{"compound": "rocksalt lead telluride", "space_group": "Fm3̄m", "system": "at a pressure of 3 GPa", "method": "DFT (LDA)", "K0 [GPa]": 63, "experiment": "PbTe (Fm-3m) at ambient pressure: bulk modulus 41.1 GPa (303 K)"}
{"compound": "Al₃PAs₂", "space_group": "I4̄m2", "method": "DFT-PBEsol", "K0 [GPa]": 77}
{"compound": "MgGeN₂ (magnesium germanium nitride)", "space_group": "R3̄m", "system": "under biaxial strain of +3% in the (0001) plane", "method": "DFT-PBEsol", "K0 [GPa]": 155}
{"compound": "LiAsCl₆", "space_group": "R3̄", "method": "DFT-PBEsol", "K0 [GPa]": 17}
{"compound": "ordered Sc₀.₅In₀.₅N", "space_group": "P3m1", "method": "PET-OMat-S+D3(BJ) (machine-learned potential)", "K0 [GPa]": 134}
{"compound": "In₂AlNP₂", "space_group": "Imm2", "method": "SevenNet-l3i5 (machine-learned potential)", "K0 [GPa]": 82}
{"compound": "MgPb₃Se₄", "space_group": "Pm3̄m", "method": "PET-OMAD-S (machine-learned potential)", "K0 [GPa]": 51}
{"compound": "cubic rubidium selenide", "method": "DFT-r2SCAN", "K0 [GPa]": 15}
{"compound": "GaAl₂P₃", "space_group": "I4̄m2", "method": "PET-OMAD-S (machine-learned potential)", "K0 [GPa]": 81}
{"compound": "half-Heusler LiZnAs", "space_group": "F-43m", "method": "DFT-PBEsol", "K0 [GPa]": 60}
{"compound": "CsCl-type CaCd", "method": "DFT-PBE", "K0 [GPa]": 32}
{"compound": "ZrRuNiSi₂", "space_group": "I4̄m2", "method": "SevenNet-0 (machine-learned potential)", "K0 [GPa]": 171}
{"compound": "RuCuNb₂", "space_group": "P4/mmm", "method": "DFT-PBEsol", "K0 [GPa]": 210}
{"compound": "TiMo₃Al₂C₂", "space_group": "P3m1", "method": "DFT-r2SCAN", "K0 [GPa]": 190}
{"compound": "AlBAs₂", "space_group": "R3m", "method": "DFT-PBEsol", "K0 [GPa]": 91}
{"compound": "AlB₂N₃", "space_group": "Cmc2₁", "method": "DFT-PBEsol", "K0 [GPa]": 308}
{"compound": "cubic lithium antimonide", "method": "DFT-PBEsol", "K0 [GPa]": 34}
{"compound": "rock-salt NbC", "space_group": "Fm-3m", "method": "DFT-PBE", "K0 [GPa]": 303, "experiment": "bulk modulus 281 GPa (powder, synchrotron X-ray diffraction in a diamond anvil cell to 38 GPa)"}
{"compound": "rocksalt barium oxide", "space_group": "Fm3̄m", "system": "at a pressure of 6 GPa", "method": "PET-OMAD-S (machine-learned potential)", "K0 [GPa]": 99, "experiment": "BaO (rock salt, Fm-3m) at ambient pressure: bulk modulus 73.97 GPa (296 K, adiabatic, Hill average of single-crystal constants, ultrasonic pulse)"}
{"compound": "TaZr₂TiN₄", "space_group": "P4/mmm", "method": "PET-OMat-S (machine-learned potential)", "K0 [GPa]": 267}
{"compound": "CuNiAl₂", "space_group": "Fm3̄m", "method": "DFT (LDA)", "K0 [GPa]": 167}
{"compound": "defect chalcopyrite HgGa2Te4", "space_group": "I-4", "method": "DFT-PBEsol", "K0 [GPa]": 31}
{"compound": "KSnAs", "space_group": "P6₃mc", "method": "DFT-PBEsol", "K0 [GPa]": 27}
{"compound": "ScGaAlN₃", "space_group": "P3m1", "method": "DFT-r2SCAN", "K0 [GPa]": 238}